Benchmark for Na3AlF6 (P21/c)

Formation energy
- calculated, DFT-LDA: -3.35 eV/atom
- calculated, PBE0: -3.28 eV/atom
- calculated, RPA, on the r2SCAN structure: -3.41 eV/atom
- calculated, PET-OMat (a learned potential that was trained on PBE), at its own relaxed structure and not DFT's: -3.128 eV/atom
- calculated, BEEF-vdW: -3.262 eV/atom
- calculated, HSE: -3.269 eV/atom
- calculated, GGA-PBEsol: -3.135 eV/atom
- calculated, r2SCAN0: -3.488 eV/atom
- calculated, GGA-PBE: -3.119 eV/atom
- calculated, PET-OMATPES (a learned potential that was trained on r2SCAN), at its own relaxed structure and not DFT's: -3.422 eV/atom
- calculated, optB88-vdW: -3.356 eV/atom
- calculated, PET-MAD (a learned potential that was trained on r2SCAN), at its own relaxed structure and not DFT's: -3.419 eV/atom
- calculated, SCAN: -3.437 eV/atom
- calculated, r²SCAN: -3.403 eV/atom
- measured: -3312.1 kJ/mol, or -3.4328 eV/atom (formation enthalpy, monoclinic, 298 K)
- measured: -3305.4 kJ/mol, or -3.4258 eV/atom (formation enthalpy, 298 K)
- measured: -3309.5 kJ/mol, or -3.4301 eV/atom (formation enthalpy, cryolite, 298 K)

Young's modulus
- calculated, r²SCAN: 81.6 GPa
- calculated, r2SCAN+rVV10: 87 GPa
- calculated, GGA-PBE: 68 GPa
- measured: 68 GPa (polycrystal, 99.5% dense, resonance frequency and static compression)

Volume
- calculated, GGA-PBE: 12.31 Å³/atom
- calculated, vdW-DF-cx: 12.1 Å³/atom
- calculated, DFT-LDA: 10.94 Å³/atom
- calculated, r²SCAN: 11.53 Å³/atom
- calculated, MACE-MPA-0 (a learned potential that was trained on PBE), at its own relaxed structure and not DFT's: 12.28 Å³/atom
- calculated, the RPA on the volume (on PBEsol's orbitals): 11.7 Å³/atom
- calculated, vdW-DF2: 12.17 Å³/atom
- calculated, HSE: 11.83 Å³/atom
- calculated, r2SCANh: 11.44 Å³/atom
- calculated, revPBE+D3: 12.13 Å³/atom
- calculated, GGA-PBEsol: 11.79 Å³/atom
- calculated, BLYP: 12.47 Å³/atom
- calculated, MS2: 11.59 Å³/atom
- calculated, OFR2: 11.51 Å³/atom
- measured: 11.72 Å³/atom (diffraction)
- measured: 11.79 Å³/atom (295 K, diffraction)
- measured: 11.75 Å³/atom (diffraction)
- measured: 11.74 Å³/atom (diffraction)

Melting point
- calculated, PET-MAD, by thermodynamic integration, by a universal potential: 1335 K
- measured: 1012 °C, or 1285 K
- measured: 1000 °C, or 1273 K
- measured: 1009 °C, or 1282 K (cryolite)

Density
- calculated, r2SCAN0: 3.08 g/cm³
- calculated, r²SCAN: 3.02 g/cm³
- calculated, r2SCAN+rVV10: 3.1 g/cm³
- calculated, GGA-PBE: 2.83 g/cm³
- calculated, PBE0: 2.95 g/cm³
- measured: 2.97 g/cm³ (α, cryolite)
- measured: 2.9 g/cm³ (monoclinic, 293 K)
- measured: 2.96 g/cm³ (cryolite, initial bulk density of shock-wave sample)

Static dielectric constant
- calculated, GGA-PBEsol: 6.87
- calculated, PBE0: 6.82
- calculated, DFT-LDA: 6.17
- calculated, GGA-PBE: 7.34
- calculated, BLYP: 7.65
- calculated, B3LYP: 7.06
- calculated, revPBE: 8.22
- calculated, HSE: 6.83
- calculated, r2SCAN+D3: 5.78
- calculated, r2SCAN+D4: 5.95
- calculated, HSEsol: 6.57
- calculated, r2SCAN+rVV10: 5.77
- calculated, r2SCAN0: 5.99
- calculated, r²SCAN: 6.07
- measured: 8.13 (cryolite)

Shear modulus
- calculated, r2SCAN+rVV10: 34 GPa
- calculated, r²SCAN: 32 GPa
- calculated, GGA-PBE: 27 GPa
- measured: 27 GPa (polycrystal, 99.5% dense, resonance frequency and static compression)

Poisson's ratio
- calculated, r²SCAN: 0.27
- measured: 0.24 (polycrystal, 99.5% dense, resonance frequency)

Highest zone-center phonon (calculated without LO-TO splitting)
- calculated, r2SCAN+rVV10: 633 cm⁻¹
- calculated, r²SCAN: 627 cm⁻¹
- measured: 608 cm⁻¹ (powder, 295 K, ATR infrared)